Computed values

orthorhombic ordered TaSi0.5Ge0.5 in Amm2 by PBEsol+SOC -> DOS within ~0.2 eV of EF 0.642 states/eV per atom
YScZnIn in F-43m by PBEsol -> min. optical phonon freq. at Γ (imag. as negative) 116.9 cm⁻¹, conduction-electron mean free path at 300 K 5.168 nm
tetragonal AlPd8 in I4/mmm by optPBE-vdW -> DOS within ~0.2 eV of EF 1.137 states/eV per atom
hexagonal CeSeH in P63/mmc by HSE06 (remark: doubtful) -> theoretical energy band gap 1.7 eV
Mn2Ge in P63/mmc, -0.5% biaxial strain in the (0001) plane by HSE06 (remark: doubtful) -> min. optical phonon freq. at Γ (imag. as negative) 78.49 cm⁻¹
tetragonal SnPt2Au in P4/mmm by HSE06 -> θD from elastic constants 176.0 K
tetragonal In2ScYN4 in P4/mmm by RS-DDH -> theoretical energy band gap 0.6 eV
monoclinic Ti2Sc2O7 in C2/m by HSE06+BSE -> electron–hole binding energy of the lowest direct excitonic state 1.157 eV, first bright exciton energy EX 4.458 eV, RI at 589 nm (incl. excitons) 2.202
cubic AuPtTi6 in Pm-3, on the lattice of Ti6PtIn by WC -> DOS within ~0.2 eV of EF 1.223 states/eV per atom
triclinic Zr4S2Te5Se in P1 by r²SCAN+D3(BJ) -> DOS within ~0.4 eV of EF 0.158 states/eV per atom, ΔH_mix relative to Zr2SSe3 (Cm) and Zr2STe3 (Cm) 0.573 meV per atom
Al2BiSbTe4 in P2/m, at 1 GPa by LDA -> atomic volume 26 Å³ per atom
Zr3HfCu2 in P4/mmm by HSE06 -> DOS within ~0.2 eV of EF 0.918 states/eV per atom
TaCuGeSi in P4/nmm, on the lattice of HfCuGeSi by r2SCAN -> average nearest-neighbor distance 2.571 Å, mean distance between the tantalum site and the 12 closest atoms 2.869 Å
monoclinic ordered Sn0.25Si0.75 in C2/m by r2SCAN (remark: without LO-TO splitting) -> ω_max(Γ) 504 cm⁻¹
hexagonal CuScSi in P63/mmc, +1.6% biaxial strain in the (0001) plane by HSE06 -> min. optical phonon freq. at Γ (imag. as negative) -167.3 cm⁻¹
tetragonal Pd3NiCo4Si4 in I-42m by LDA -> net magnetic moment μ 0.0 Bohr magnetons per atom
Cu2PtNi in Pmmm, on the lattice of Ru2PtNi by LDA -> net magnetic moment μ 0.0 Bohr magnetons per atom
Cs4TlBr5 in I4, +1% biaxial strain in the (001) plane, other dimensions held by r2SCAN (remark: without LO-TO splitting) -> ω_max(Γ) 82 cm⁻¹
monoclinic Ba2GeTe5 in Cm by optB88-vdW (remark: doubtful: it includes the strain energy of another functional's geometry) -> formation energy from the elements -0.9 eV per atom
Al in Fm-3m, -2.4% uniaxial strain along [111] by HSE06 -> atomic volume 16 Å³ per atom; vs experiment: unstrained Al (Fm-3m): volume = 16.60 Å³/atom (diffraction)
Ba2BN2I in R-3m by PBEsol (remark: without LO-TO splitting) -> ω_max(Γ) 1707 cm⁻¹
tetragonal SnHgAg2S4 in I-42m, -0.5% uniaxial strain along [001] by HISS -> theoretical energy band gap 1.5 eV; vs experiment: unstrained SnHgAg2S4 (orthorhombic): band gap = 1.45 eV (77 K)
MgSc3N in Pm-3m by r2SCAN -> formation energy from the elements -0.9 eV per atom
monoclinic MoW3S4O4 in Pm, -3% uniaxial strain along [100], other dimensions held by rVV10 -> min. optical phonon freq. at Γ (imag. as negative) 18.23 cm⁻¹